Calculations on γ-germanium(IV) nitride (No. 227) (P = 6 GPa) with DFT (PBE) yield a computed min. direct gap of 2.354 eV.
With DFT (PBEsol), we obtain for BiFeO3 (BFO) (No. 161) ((0001) plane strained biaxially by -1%) (remark: not the ground state) a net magnetic moment μ of 0.62 Bohr magnetons per atom. In experiments on BiFeO3 (perovskite), the saturation moment per atom is 0.01 μB (in a saturating field, 5 K, weak ferromagnetism of canted antiferromagnet, epitaxial film, SQUID magnetometry).
With rev-vdW-DF2, we obtain for SnF2 (tin(II) fluoride) (No. 92) a computed min. direct gap of 3.859 eV.
With DFT-LDA, we obtain for Ga2AlAsSb2 (P3m1) (+1.5% biaxial strain in the (0001) plane) an E_strain of 4.710 meV/atom and an average of the two in-plane principal stresses (tension taken as positive) of 1.863 GPa.
Calculations on ordered Mg0.25Zn0.75O (No. 156) with DFT (PBEsol) yield a computed min. direct gap of 1.061 eV. In the lab, Mg0.25Zn0.75O (alloy, wurtzite, P63mc) shows a band gap of 3.8 eV (film, 300 K, optical absorption).
Calculations on CaPd2 (Fd-3m) (on the lattice of BaPd2) with DFT (PBE) yield a computed bandgap of 0.00 eV.
With PET-OMAD-S (machine-learned potential), we obtain for AlHf4N3 (No. 194) a Hill shear modulus of 113.9 GPa, a Hill-averaged Young's modulus of 283.8 GPa, an elastic modulus C11 of 331.9 GPa, an elastic modulus C12 of 108.5 GPa, an elastic modulus C13 of 125.5 GPa and an elastic modulus C33 of 294.4 GPa.
With DFT (PBEsol), we obtain for CdHfAs2O8 (I-4m2) (-2.4% biaxial strain in the (001) plane) a computed min. direct gap of 3.163 eV.
Calculations on Ta2MoCo9 (R-3m) with PET-OMat-S (machine-learned potential) yield a compression modulus of 223 GPa.
With WC, we obtain for AlSc2YN4 (No. 69) (remark: doubtful: it includes the strain energy of another functional's geometry) an energy relative to the Pmm2 ordering of 1.785 meV/atom.
Calculations on NaFeW2O8 (sodium iron double tungstate) (No. 13) with PBE+U yield a formation enthalpy of -2.13 eV atom⁻¹.
Calculations on YNbO4 (yttrium niobate) (No. 13) ((010) plane strained biaxially by -0.75%) with HSE06@PBE yield a computed bandgap of 5.37 eV. As measured, unstrained YNbO4 (monoclinic fergusonite, C2/c) has a band gap of 4.56 eV (powder, 300 K, diffuse reflectance).
Calculations on Mg2HgSeTe2 (I-4m2) (on the lattice of Cd2HgSeTe2) with DFT (PBEsol) (remark: without LO-TO splitting) yield a highest-frequency Γ mode without LO–TO splitting of 268 cm-1.
Calculations on an ultrathin sheet of ordered W0.5Mo0.5S2 (in-plane strain: -0.5%, biaxial) with DFT-LDA yield an E_strain of 0.923 meV/atom and a mean in-plane 2D stress (positive = tensile) of -0.947 N/m.
Calculations on Ti6O (No. 162) with WC yield a N(E) within ~0.2 eV of E_F of 0.747 states/eV per atom.
With PBE0@PBE, we obtain for RbNbO3 (rubidium niobate) (No. 221) (lattice fixed to that of KNbO3) a computed bandgap of 4.07 eV.